First-principles data

Compound, Space group, System, Functional, Remark, Result, observed
TaW2Si4N9, P3m1, -, DFT-r2SCAN, -, density 7.78 g cm⁻³; energy above the convex hull of competing phases 35 meV atom⁻¹; cohesive energy (E_coh) 6.46 eV per atom; density of states at the Fermi level 0.01 per eV per atom, -
MgBe2Ta6O11, P-3m1, -, DFT-HSE06, -, calculated minimum direct band gap 1.56 eV, -
MgHf3B8, Pmmm, -, DFT-r2SCAN, -, magnetic moment per atom 0.00 μ_B/atom, -
NiGeO3, C2/m, -, r2SCAN+U, -, volume 10.7 Å3/atom, -
Zn2SnON2, I-4m2, -, an optimally tuned hybrid with spin-orbit coupling, -, calculated energy band gap 1.44 eV, -
BeCP2, I-42d, -, DFT-r2SCAN, -, K0 139 GPa, -
Tm3O4F, C2/m, -, DFT-r2SCAN, -, K0 79 GPa, -
CsK7Br2, R-3m, (10-14) surface, DFT-r2SCAN, -, electron work function 2.06 eV, -
Hg2Ga4GeSiP8, P-42m, -, DFT-HSE06, -, heat of formation -0.30 eV per atom, -
Rh2Si, P-62m, (20-21) surface, DFT-r2SCAN, -, surface formation energy 1.96 J/m², -
La2W3O12, C222, -, r2SCAN0, without LO-TO splitting, highest phonon wavenumber at q = 0 (without LO–TO splitting) 1029 cm⁻¹, "La2W3O12 (alpha, modulated scheelite-type, C2/c): highest zone-centre phonon 950 cm⁻¹ (powder, 300 K, Raman scattering)"
MgAl3GeN5, C2221, -, "r2SCAN, for one domain at 0 K", -, magnitude of d33 along [001] 0.0 pC/N, -
ZnGaAlGeN4, I-4, -, DFT-HSE06, -, heat of formation -0.64 eV per atom, -
SrYTi2O6, Pmn21, "double counting: following, bands: r2scan, kelvin: 600, wavelength: 5000", "r2SCAN+DMFT at 600 K with no U on the anions, paramagnetic", -, lowest plasmon energy ħω_p from DMFT (highest-conductivity or averaged polarization) 1.22 eV, -
Cs2AgNbTe4, Fddd, temperature: 300, Boltzmann equation in the hybrid HSE06, -, "Tr(κph)/3 at 300 K at the HSE06 level 0.23 W/m·K; LTC in the most thermally resistive direction at 300 K from the phonon Boltzmann equation at the HSE06 level 0.14 W/m·K; max-to-min anisotropy ratio of the phonon thermal conductivity at 300 K from HSE06 BTE calculations 2.57; mean relative phonon linewidth at 300 K (BTE, HSE06) 7.05 %; HSE06 BTE fraction of phonon thermal conductivity arising from intermode tunneling at 300 K 30.18 %", -
Cu2Al2Te3Se, C2, (110) surface, r2SCAN+rVV10, -, surface formation energy 0.55 J/m², -
Pd4ZnAl3, R3, -, DFT-r2SCAN, -, density 8.25 g cm⁻³; energy above the convex hull of competing phases 33 meV atom⁻¹; cohesive energy (E_coh) 4.39 eV per atom; density of states at the Fermi level 0.40 per eV per atom, -
Ca4NiO3, P4mm, -, DFT (LDA), -, calculated energy band gap 0.00 eV, -
LiGa2Al4SnAs7, R3m, temperature: 300, Boltzmann equation in the hybrid HSE06, -, mode-averaged phonon linewidth normalized by frequency at 300 K with the HSE06 hybrid functional 0.7 %; HSE06 BTE fraction of phonon thermal conductivity arising from intermode tunneling at 300 K 0.75 %, -
GdTa7O19, P-6c2, -, DFT-r2SCAN, -, K0 202 GPa, -
Ti4NbCN4, P63mc, -, DFT-r2SCAN, -, density 5.95 g cm⁻³; energy above the convex hull of competing phases 19 meV atom⁻¹; cohesive energy (E_coh) 6.86 eV per atom; density of states at the Fermi level 0.44 per eV per atom, -
GaGePN4, R3, -, DFT-r2SCAN, -, heat of formation -0.48 eV per atom, -
MgIn3N4, P-43m, (2 2 1) surface, DFT-r2SCAN, -, surface formation energy 1.44 J/m², -
NaLi3Be2F8, Pmma, (0 1 1) surface, DFT-r2SCAN, -, surface formation energy 0.38 J/m², -